formula	symmetry	functional	remark	formation enthalpy [eV per atom]	experiment
orthorhombic MgSiN2	Pna21	PBEsol	-	-1.3	-
orthorhombic Sn2S3Se	Pmc21	PET-OMAD-S (machine-learned potential)	doubtful: it includes the strain energy of another functional's geometry	-0.4	-
rhombohedral In5P4As	R3m	r²SCAN	-	-0.4	-
tetragonal Cs2TiBrI5	I4mm	PBE	doubtful: it includes the strain energy of another functional's geometry	-1.3	-
hexagonal TiAl	P-6m2	PET-OMAD-S (machine-learned potential)	-	-0.2	TiAl (P4/mmm): formation enthalpy = -72.7 kJ/mol, or -0.377 eV per atom
orthorhombic Ta2VNbO10	Amm2	RPBE	doubtful: it includes the strain energy of another functional's geometry	-2.5	-
NiCdZnSn	P3m1	SevenNet-l3i5 (machine-learned potential)	-	-0.1	-
monoclinic Ni2Ag3	C2/m	PET-OMat-S (machine-learned potential)	-	0.2	-
KNaSb2O6	R3	PBE	-	-1.6	-
orthorhombic In2GaAs2Sb	Imm2	PET-MAD-S 1.6 (machine-learned potential)	-	-0.3	-
monoclinic MgInAl10	C2/m	MACE-MPA-0 (machine-learned potential)	-	0.1	-
monoclinic FeCoB2	P21/m	PBE	-	-0.4	-
TaN	P-62m	revPBE	doubtful: it includes the strain energy of another functional's geometry	-1.0	TaN (phase not stated): formation enthalpy = -58.2 kcal/mol, or -1.26 eV/atom (298 K)
orthorhombic HfTi3NbN5	Imm2	r²SCAN	-	-1.8	-
rhombohedral AlGa3SbAs3	R3m	PBEsol	-	-0.3	-
defect chalcopyrite ZnGa2Se4	-	PBE	-	-0.6	-
rhombohedral Na2NbSbO6	R3	LDA	-	-2.3	-
rhombohedral ScZnAlO4	R3m	PBE	doubtful: it includes the strain energy of another functional's geometry	-2.8	-
monoclinic InAlN2	Cm	BLYP+D3	doubtful: it includes the strain energy of another functional's geometry	-0.9	-
GaAl4Sb5	Imm2	PBEsol	-	-0.1	-
rhombohedral AgBiPI	R3m	PBEsol	-	-0.1	-
β-InSe	-	LDA	doubtful: it includes the strain energy of another functional's geometry	-0.5	InSe (phase not stated): formation enthalpy = -118 kJ/mol (powder, 298.15 K, uncertainty 13 kJ/mol, auxiliary data not documented, oxygen combustion calorimetry)
monoclinic Zr3NbMoWN6	Cm	LAK	doubtful: it includes the strain energy of another functional's geometry	-1.0	-
Ge4S7Se	P3m1	PBE+D3(BJ)	-	-0.3	-
hexagonal KMg4AsO3	P-6m2	MS2	doubtful: it includes the strain energy of another functional's geometry	-1.7	-
cubic BeAlCo2	Fm-3m	PET-OMat-S (machine-learned potential)	-	-0.4	-
orthorhombic PbCdSe2	Pmn21	PET-OMat-S (machine-learned potential)	-	-0.5	-
orthorhombic MgCd2ZnO4	Amm2	PBEsol	-	-1.5	-
monoclinic Li6AsPO8	Pm	r²SCAN	-	-2.3	-
triclinic HfWO4	P-1	LDA	doubtful: it includes the strain energy of another functional's geometry	-3.0	-
rhombohedral TaSiC2	R3m	PBEsol	-	0.1	-
tetragonal GdYN2	P4/mmm	SevenNet-0 (machine-learned potential)	-	-1.7	-